crystal & space group & case & functional & remark & result & experimental value \\
\hline
Mg2CdZnSe4 & P3m1 & - & PBEsol & - & elastic Debye temperature 220.2 K & - \\
ZrCo6Ge3Si3 & P-6m2 & - & MACE-MPA-0 (machine-learned potential) & - & energy of formation -0.48 eV per atom & - \\
PdWSe4 & P2/m & - & vdW-DF-cx & - & density of states within about 0.2 eV of the Fermi level 0.586 states/eV per atom & - \\
Ge2SbBiTe5 & P3m1 & - & rSCAN & - & mean electron mass 0.09 electron masses & - \\
GaAlNP & P3m1 & under uniaxial strain of +1.2% in the [11-20] direction & PET-OMat-S (machine-learned potential) & - & energy relative to the unstrained cell 0.908 meV/atom; uniaxial stress, positive in tension 1.538 GPa & - \\
Hf4Ti4Co7In15 & Imm2 & - & PBE & - & volume 18.2 Å³ per atom & - \\
LaNi12C6 & R-3m & - & PBE & - & volume 10.0 Å³ per atom & - \\
TaNbRu6 & P4/mmm & under uniaxial strain of +1.5% in the [100] direction & r²SCAN & - & lattice constant c 7.685 Å; density 12.49 g/cm³; mean distance to the nearest neighbour 2.724 Å; shortest distance from Ru to its first shell of neighbours 2.723 Å; longest distance from Ru to its first shell of neighbours 2.759 Å; mean transverse strain -0.515 % & - \\
Sc3InO6 & Pc & - & LDA & - & mean electron mass 0.61 electron masses & - \\
MnCo4Ni3 & P-4m2 & - & r²SCAN & - & net moment 1.58 μB per atom & - \\
Na5InSe2S2 & P2_1 & under uniaxial strain of -1% in the [001] direction & PBEsol & - & volume 24.4 Å³ per atom & - \\
Sr2HfSnO6 & P4/mbm & - & r2SCAN+rVV10 & doubtful: it includes the strain energy of another functional's geometry & energy relative to the I4/m order 7.540 meV/atom & - \\
PtAl2 & Fm-3m & fixed PtIn2 cell & MACE-MPA-0 (machine-learned potential) & - & shear modulus (Hill average) 29.99 GPa; Young's modulus (Hill average) 66.35 GPa; elastic constant C11 65.47 GPa; elastic constant C12 9.40 GPa; elastic constant C44 31.36 GPa & - \\
LaIr3GeSi & P6_3/mmc & - & PET-OMat-S (machine-learned potential) & - & energy relative to the P6/mmm order 21.30 meV/atom & - \\
Cs2Rb2Co2O5 & C2/c & - & PBE+U & - & energy of formation -1.51 eV per atom & - \\
SnYSbTe4 & - & sheet & PBE & - & hole mass (harmonic mean over directions) 0.219 m_e & - \\
TaNbP2 & C2 & +0.5% biaxial strain in the (010) plane & PBE & - & energy relative to the unstrained cell 0.882 meV/atom; mean in-plane stress, positive in tension 1.902 GPa & - \\
LiNiGaCl6 & P-31c & - & r²SCAN & not the ground state & density 3.352 g/cm³; mean distance to the nearest neighbour 2.400 Å; lattice constant a 6.036 Å; lattice constant c 10.93 Å; mean distance from the Ni site to its 6 nearest neighbours 2.439 Å & - \\
In4NP2Sb & P-4m2 & - & r²SCAN & doubtful & density of states within about 0.2 eV of the Fermi level 0.030 states/eV per atom & - \\
CoPt2RuSi4 & Pm & under 4.5 GPa pressure & r²SCAN & - & volume 13.5 Å³ per atom & - \\
anatase-type SnO2 & - & -1.5% (100) biaxial strain & PBEsol & - & volume 13.5 Å³ per atom & unstrained SnO2 (P42/mnm): volume 11.91 Å³/atom (diffraction) \\
Zn2SnGeO6 & R3 & -1% uniaxial strain along [0001] & mBJ & - & theoretical smallest direct gap 3.882 eV & - \\
AlVGe2 & R3m & - & PET-MAD-S 1.6 (machine-learned potential) & - & elastic constant C44 13.02 GPa; Poisson's ratio (Hill average) 0.423; longitudinal speed of sound in a polycrystal 4.011 km/s; transverse speed of sound in a polycrystal 1.461 km/s; elastic Debye temperature 185.9 K & - \\
CuGaOSe & Pmm2 & under 2 GPa pressure & PBE+D3(BJ) & - & volume 15.0 Å³ per atom & - \\